Computed values

According to DFT (r2SCAN), the Hf-Al compound Hf4Al3 (space group P6/mmm, no. 191) has a volume of 19.1 A^3/atom.
According to r²SCAN+U, the yttrium scandium vanadium oxide YScV2O8 (space group I-4m2, no. 119) has a volume of 12.5 A^3/atom.
According to vdW-DF3-opt2, Sc2NCl2 (space group P-3m1, no. 164) has a volume of 16.9 A^3/atom.
According to DFT (r2SCAN), L21 MgNi2Sb has a volume of 14.3 A^3/atom. When it is measured, the volume is 13.84 Å³/atom (diffraction).
According to DFT (r2SCAN), the iron aluminum silicide Fe4AlSi3 (space group R3, no. 146) has a volume of 11.3 A^3/atom.
According to DFT (r2SCAN), the manganese vanadium germanide Mn2VGe (space group Fm-3m, no. 225) has a volume of 13.9 A^3/atom.
According to DFT (r2SCAN), TiAl3-type NbGa3 has a volume of 15.7 A^3/atom. Experiment gives NbGa3 (I4/mmm) a volume of 15.65 Å³/atom (293 K, diffraction).
According to r²SCAN+U, BaCo2(AsO4)2 (space group R-3) has a volume of 13.1 A^3/atom. Measurements on it find a volume of 13.08 Å³/atom (293 K, diffraction).
At the r²SCANh level, 6H-perovskite Ba3MgSb2O9 shows a volume of 14.2 A^3/atom. Experimentally, Ba3MgSb2O9 (P63/mmc) has a volume of 14.21 Å³/atom (diffraction).
At the DFT (r2SCAN) level, the titanium oxide Ti5O2 (space group C2/m, no. 12) shows a volume of 12.9 A^3/atom.
At the r²SCAN+rVV10 level, InSnTe3 (space group R-3) shows a volume of 33.9 A^3/atom.
At the DFT (r2SCAN) level, the iron manganese silicide Fe2MnSi (space group F-43m, no. 216) shows a volume of 11.8 A^3/atom. Measurements on Fe2MnSi (Fm-3m) find a volume of 10.92 Å³/atom (diffraction).
At the PBE0 level, Ca5(BO3)3F (space group Cm, no. 8) shows a volume of 12.7 A^3/atom. Experimentally, it has a volume of 12.59 Å³/atom (diffraction).
At the DFT (r2SCAN) level, the lanthanum copper sulfide LaCu3S3 (space group R-3, no. 148) shows a volume of 18.8 A^3/atom.
According to DFT (r2SCAN), TaNb4Se2S2 (space group C2/m, no. 12) has a volume of 18.0 A^3/atom.
According to r²SCAN+U+rVV10, the copper cadmium vanadium oxide CuCdVO4 (space group Cmcm, no. 63) has a volume of 12.4 A^3/atom. Experimentally, CuCdVO4 (Cmcm) has a volume of 12.72 Å³/atom (diffraction).
At the r²SCAN+D4 level, LaTa2SbO9 (space group Cmcm) shows a volume of 13.4 A^3/atom.
According to HSE06+D3, the aluminum sulfide Al2S3 (space group R-3m, no. 166) has a volume of 17.5 A^3/atom.
At the HSE06+D3 level, SrBiO2Br (space group Cmcm) shows a volume of 20.0 A^3/atom. Measurements on it find a volume of 20.88 Å³/atom (diffraction).
At the HSE06+D3 level, the aluminum sulfide AlS (space group R3m, no. 160) shows a volume of 20.9 A^3/atom.
At the DFT (r2SCAN) level, the Mo-Pd compound MoPd3 (space group R-3m, no. 166) shows a volume of 15.0 A^3/atom.
According to DFT (r2SCAN), the Sc-Hf-Pd compound ScHfPd6 (space group P63/mmc, no. 194) has a volume of 15.8 A^3/atom.
According to DFT (r2SCAN), MgAg5Al2 (space group Fmm2) has a volume of 16.8 A^3/atom.
At the DFT (r2SCAN) level, the palladium oxide PdO2 (space group P42/mnm, no. 136) shows a volume of 10.7 A^3/atom.
According to r²SCAN+rVV10, Sc5Sb4S (space group R-3m, no. 166) has a volume of 23.5 A^3/atom.
According to DFT (r2SCAN), Na2Mg2(SO4)3 (space group C2/c) has a volume of 12.5 A^3/atom.
At the r²SCAN+rVV10 level, the Ba-Ga-Sn compound BaGa3Sn (space group I4mm, no. 107) shows a volume of 24.5 A^3/atom.
At the DFT (r2SCAN) level, the yttrium bismuth selenide Y3Bi2Se (space group P-3m1, no. 164) shows a volume of 28.9 A^3/atom.
According to r²SCANh, Na3Bi2(BO3)3 (space group P21/c, no. 14) has a volume of 12.7 A^3/atom.
According to r²SCAN+rVV10, In3AsSe3 (space group Cm) has a volume of 29.2 A^3/atom.
According to DFT (r2SCAN), Sc6SeS5 (space group C2/m, no. 12) has a volume of 18.1 A^3/atom.
At the DFT (r2SCAN) level, the Sm-Tc-Al compound Sm2TcAl3 (space group P63/mmc, no. 194) shows a volume of 20.2 A^3/atom.